Computed values

formula & space group & system & experimental value & method & remark & result \\
\hline
TiMo3N4 & P-6m2 & biaxially strained by +1% in the (11-20) plane & - & PET-MAD-S 1.6 (machine-learned potential) & - & cell volume per atom 10.1 A^3/atom \\
Sn3S5Se & Cm & +1.5% shear strain between [100] and [010] & - & PBE+D3(BJ) & - & mean nearest-neighbour (NN) spacing 2.588 Å; d_min(Sn–first shell) 2.564 Å; longest Sn–neighbour distance in the first coordination sphere 2.701 Å \\
α-quartz-type BeF2 & - & biaxially strained by -0.75% in the (0001) plane & unstrained BeF2 (P3121): volume 11.21 Å³/atom (100 K, diffraction) & PBEsol & - & cell volume per atom 11.1 A^3/atom \\
Na2TaNbO6 & P4/mmm & - & - & PBE & - & elastic modulus C33 422.2 GPa; elastic modulus C44 76.89 GPa; polycrystalline Poisson's ratio ν (Hill average) 0.260; longitudinal acoustic velocity (polycrystalline average) 7.780 km/s; polycrystalline shear wave velocity 4.433 km/s; elastic-constant Debye temperature TD 630.6 K \\
Nd2ZnO4 & I4/mmm & - & - & PBEsol & - & total magnetic moment per atom 0.86 μB per atom \\
Mo2S3Se & - & sheet, -0.75% uniaxial strain along a shortest lattice vector & - & PBE & doubtful & ionisation energy 5.53 eV \\
CrOsO6 & P4/mbm & +1% biaxial strain in the (001) plane & - & LDA & - & average DOS within approximately ±0.4 eV of the Fermi level 0.435 states/eV per atom \\
Zn2InAl3O8 & Cm & +1% uniaxial strain along [100] & - & HSE06@PBE & - & computed VBM–CBM gap 3.90 eV \\